DFT results

Within SCAN, Pt substituting for Pd in PdPb2 (space group I4/mcm) (25% Pt) is found to have a density of states within about 0.4 eV of the Fermi energy of 0.458 states/eV per atom.

Substitutional Ta on the Mo site (Ta_Mo) (next to 6 Mo and 2 W) in WMo4 (space group C2/m, no. 12) (3.57% Ta doping) was studied in r2SCAN, where its density of states within about 0.4 eV of the Fermi energy equals 0.531 states/eV per atom.

Within r2SCAN, PtNi2Si3 (space group P-4m2) is found to have a density of states within about 0.4 eV of the Fermi energy of 0.418 states/eV per atom.

In experiments on Co (cubic close-packed (fcc), nanocrystalline, Fm-3m), the ordered moment is 1.8 μB (film, 21.6 nm, for Co, 300 K, SQUID magnetometry). Within PBE, β-Co is found to have a density of states within about 0.4 eV of the Fermi energy of 1.129 states/eV per atom, a spin polarization around the Fermi energy of -69.25 % and a largest on-site spin moment of 1.704 μ_B.